* La2SnSe5 (space group Pbam, #55): r2SCAN+rVV10 ωp 0.65 eV, root-mean-square Fermi velocity 2.98 ×10⁵ m/s, ρ0λ product 375 ×10⁻¹⁶ Ω m², ωp,min 0.52 eV, plasma frequency along the direction where it is highest 0.72 eV, figure of merit ρλ along the optimal transport axis 306 ×10⁻¹⁶ Ω m²
* HfGeO4 (space group I41/a, #88): r2SCAN bulk modulus B0 238 GPa [experiment: bulk modulus 242 GPa (high-pressure angle-dispersive powder X-ray diffraction)]